Task: estimate the r2SCAN result for Mg3ZnO4 (Pm-3m).
Answer: unit-cell edge length a 4.218 Å, density 4.475 g/cm³, average nearest-neighbor distance 2.109 Å, shortest center-to-vertex distance in the O coordination polyhedron 2.109 Å and largest O–ligand distance in the first coordination shell 2.109 Å

Q: What does PBEsol give for MgHg2CdSSe3 (Pm)?
A: The mean atomic volume is 27.0 A^3/atom.

Q: What does HISS+SOC give for AlGa6AsSb6 (Imm2) (-1% strain applied along the [100] axis)?
A: The calculated energy gap is 1.05 eV.

Task: estimate the LDA result for SnCdBa (P63/mmc) (remark: doubtful: it includes the strain energy of another functional's geometry).
Answer: formation energy per atom -0.56 eV/atom

Task: estimate the PBEsol+DMFT result for Zn4CoMn (P4/mmm) (-1% strain applied along the [100] axis).
Answer: highest long-lived on-site d-electron moment in the paramagnetic (PM) phase 2.766 μ_B and maximum equal-time d-shell moment 3.082 μ_B

Task: estimate the r2SCAN+D3(BJ)-ATM result for Sn3CdZnO8 (Cm).
Answer: mean high-frequency relative permittivity 3.950 and long-wavelength index of refraction (isotropic average) 1.987

Q: What does GLLB-SC give for α-WCl6 (under 4 GPa)?
A: The calculated energy gap is 2.51 eV.

Q: What does PET-MAD-S 1.6 (machine-learned potential) give for In3P2As (P-3m1)?
A: The mean atomic volume is 21.5 A^3/atom.

Q: What does MACE-MPA-0 (machine-learned potential) give for RuNaO3 (P21/m)?
A: The formation energy per atom is -1.31 eV/atom.

Q: What does OFR2 give for Al6PtNiRh4 (I4/mmm)?
A: The electronic DOS in a window of about ±0.4 eV centered on the Fermi energy is 0.430 states/eV per atom.

Q: What does GFN1-xTB (tight binding) give for RhRu7 (Fmm2)?
A: The mean atomic volume is 14.1 A^3/atom.

Task: estimate the rev-vdW-DF2 result for WMo2STe3Se2 (Cm).
Answer: mean atomic volume 23.9 A^3/atom

Task: estimate the PBEsol result for zinc blende CuBr.
Answer: mean atomic volume 21.8 A^3/atom
When it is measured, the volume is 23.03 Å³/atom (diffraction).

Q: What does PBEsol give for PdCo5 (P-3m1) (under 5 GPa) (remark: without LO-TO splitting)?
A: The highest phonon wavenumber at q = 0 (without LO–TO splitting) is 293 1/cm.

Task: estimate the WC result for TlCs2Cl3 (Immm).
Answer: calculated energy gap 3.95 eV

Q: What does MACE-MPA-0 (machine-learned potential) give for chalcopyrite GaAgS2 (biaxially strained by -3% in the (001) plane)?
A: The mean atomic volume is 21.8 A^3/atom.
Measurements on unstrained GaAgS2 (I-42d) find a volume of 21.30 Å³/atom (diffraction).

Task: estimate the r2SCAN+D3(BJ) result for BiTeF (P3m1) (+0.8% strain applied along the [11-20] axis) (remark: without LO-TO splitting).
Answer: highest phonon wavenumber at q = 0 (without LO–TO splitting) 177 1/cm

Q: What does r2SCAN give for L1₁-ordered CuPt (under 9 GPa)?
A: The ΔV/V is -3.683 %.

Task: estimate the MACE-MPA-0 (machine-learned potential) result for SnCr2CoO6 (R3).
Answer: mean atomic volume 11.0 A^3/atom

Q: What does LDA (VWN) give for CuIrTi (Cmcm)?
A: The electronic DOS in a window of about ±0.2 eV centered on the Fermi energy is 0.430 states/eV per atom.

Q: What does PBEsol give for Ca3Al2GaSi2TaO14 (C2)?
A: The shear modulus (VRH average) is 42.49 GPa, the VRH-averaged elastic modulus E is 112.8 GPa, the largest normal-mode wavenumber at the simulation cell's Brillouin-zone center is 974.2 1/cm, the mixing enthalpy with respect to P321 Ca3Ga3Si2TaO14 and P321 Ca3Al3Si2TaO14 is 0.432 meV per atom, the Poisson's ratio (Hill) is 0.327 and the isotropic aggregate V_P is 6.229 km/s.

Task: estimate the HSE06 result for rock-salt ZrN (Fm-3m) (-1.2% uniaxial strain along [001]).
Answer: calculated energy gap 0.00 eV
Experimentally, unstrained ZrN (Fm-3m) has a band gap of 0 eV (a metal, no gap).

Task: estimate the vdW-DF-cx result for stannite-type SnCdCu2Se4 (remark: without LO-TO splitting).
Answer: highest phonon wavenumber at q = 0 (without LO–TO splitting) 223 1/cm

Task: estimate the SevenNet-0 (machine-learned potential) result for Co2FeLa (R-3m).
Answer: frequency of the lowest Γ-point optical mode (negative values denote imaginary frequencies) 41.12 1/cm

Q: What does r2SCAN give for Ba4Te3O (Pm-3m)?
A: The formation energy per atom is -1.94 eV/atom.

Task: estimate the r2SCAN result for ZrMgN2 (I41/amd) (biaxially strained by -1% in the (001) plane).
Answer: strain perpendicular to the (001) plane 0.947 %

Task: estimate the PBEsol result for TaVSn2 (I4mm) (at 1 GPa) (remark: without LO-TO splitting).
Answer: highest phonon wavenumber at q = 0 (without LO–TO splitting) 226 1/cm

Task: estimate the PBEsol result for TlSbF6 (C2/m) (biaxially strained by +0.5% in the (001) plane).
Answer: mean atomic volume 19.6 A^3/atom

Q: What does MS2 give for MoGe (Pm-3m)?
A: The mean atomic volume is 14.8 A^3/atom.

Task: estimate the r2SCAN result for Sb2OSe2 (Cmc21).
Answer: density 5.793 g/cm³, average nearest-neighbor distance 2.378 Å, unit-cell edge length a 3.924 Å, cell parameter along the b axis 15.44 Å, lattice constant c 7.900 Å and mean nearest-neighbour (NN) separation for antimony 2.156 Å

Q: What does Stillinger-Weber (force field) give for Hg8SeTe7 (P-42m)?
A: The frequency of the lowest Γ-point optical mode (negative values denote imaginary frequencies) is 36.12 1/cm.

Task: estimate the r2SCAN result for BaZn (Pm-3m).
Answer: intrinsic resistivity at 300 K 27.0 micro-ohm cm